## Al2CdGeN4 [I-42m, #121]
WC results
computed direct band gap: 2.140 eV

## Zn2Pb3Se5 [R3m, #160], using the Pb3Zn2S5 cell parameters
HISS+SOC results
computed direct band gap: 0.920 eV

## ordered Sc0.8In0.2N [Immm, #71]
DFT (PBEsol) results
remark: doubtful
static k value: 46.9

## In2Al2N3As [Cm]
PET-OMat-S (machine-learned potential) results
cell volume per atom: 16.0 Å³ per atom

## PtPdTi6 [Pm-3, #200], biaxially strained by +0.75% in the (110) plane
EAM (force field) results
cell volume per atom: 17.4 Å³ per atom

## D022 Ni3V
DFT (r2SCAN) results
DOS within ~0.2 eV of EF: 0.617 states/eV per atom
Fermi velocity averaged over the Fermi surface: 2.906 10⁵ m/s

## tetragonal perovskite potassium niobium oxide, [001] axis strained uniaxially by +1%
hybrid DFT (HSE06) results
remark: without LO-TO splitting
maximum zone-center phonon frequency (no LO-TO splitting): 681 1/cm
lab value: unstrained KNbO3 (orthorhombic perovskite, Amm2): highest zone-centre phonon = 602 cm⁻¹ (ceramic, 300 K, Raman scattering)

## WNb2TiN4 [Pmm2, #25]
PET-OMAD-S (machine-learned potential) results
frequency of the lowest Γ-point optical mode (negative values denote imaginary frequencies): 152.6 1/cm

## NiYB2 [Amm2, #38], using the YNiC2 cell parameters
hybrid DFT (HSE06) results
computed electronic band gap: 0.00 eV

## Ca4TeSeF4 [Cmmm, #65], biaxially strained by +1% in the (001) plane
hybrid DFT (HSE06) results
a: 5.547 Å
unit-cell parameter b: 12.54 Å
cell parameter along the c axis: 5.449 Å
density: 3.881 g/cc
mean NN distance: 2.529 Å
minimum first-shell distance around F: 2.340 Å

## GaIn2AlPSb3 [Pm, #6]
MACE-MPA-0 (machine-learned potential) results
ΔHf: -0.12 eV atom⁻¹

## Al2CuZnAg4 [Cmmm, #65], using the Pd4ZnCuAl2 cell parameters
DFT (r2SCAN) results
DOS within ~0.2 eV of EF: 0.212 states/eV per atom

## Sr2NaAsO [P4/mmm, #123]
hybrid DFT (HSE06) results
density: 4.217 g/cc
mean NN distance: 2.588 Å
a: 4.997 Å
cell parameter along the c axis: 4.561 Å
mean distance between the sodium site and the 2 closest atoms: 2.280 Å

## Ge4F4I3Br [Cm, #8]
rVV10 results
computed electronic band gap: 2.28 eV

## NiMg2 [I4/mcm, #140]
SevenNet-l3i5 (machine-learned potential) results
remark: without LO-TO splitting
maximum zone-center phonon frequency (no LO-TO splitting): 271 1/cm

## ZnCa [Cmcm, #63]
AM05 results
DOS within ~0.2 eV of EF: 0.808 states/eV per atom
Fermi velocity averaged over the Fermi surface: 4.595 10⁵ m/s